As measured, TiSe2 (P-3m1) has a volume of 21.80 Å³/atom (diffraction).
Task: estimate the rVV10 result for titanium diselenide in R3m.
Answer: atomic volume 22.7 Å³ per atom

Experiment gives CrGa (R-3m) a volume of 13.78 Å³/atom (diffraction).
Q: What does PBEsol give for CrGa in P21 (remark: doubtful: it relaxed to a cell whose proportions differ from the given one's by over 8%)?
A: The atomic volume is 13.1 Å³ per atom.